DFT results

PET-OMAD-S (machine-learned potential) gives In2O7Si2 in C2/m an average volume per atom of 12 Å3/atom. Measurements on it find a volume of 11.89 Å³/atom (300 K, diffraction).
PET-OMat-S (machine-learned potential) gives LaNiO4 in P-1 (-1% uniaxial strain along [001]) an average volume per atom of 13 Å3/atom.
MS-B86bl predicts that AgLaPt4 in F-43m has an average volume per atom of 18 Å3/atom.
DFT-r2SCAN predicts that C4TaTi2W in P2/m has an average volume per atom of 10 Å3/atom.